MACE-MPA-0 (machine-learned potential) run on NaCl-type barium telluride, -2% biaxial strain in the (001) plane finished: average volume per atom = 42.9 Å³ per atom; vs experimental value: unstrained BaTe (Fm-3m): volume = 42.62 Å³/atom (diffraction)
WC run on cubic K3Bi in Fm-3m finished: electron effective mass = 0.05 m0
GGA-PBEsol run on LiBGeO₄ in I-4, at 6 GPa (remark: without LO-TO splitting) finished: highest Γ-point phonon frequency = 960 cm-1
LDA run on hexagonal close-packed calcium, started as Cmcm finished: average volume per atom = 37.7 Å³ per atom; vs experimental value: Ca (Fm-3m): volume = 43.63 Å³/atom (299 K, diffraction)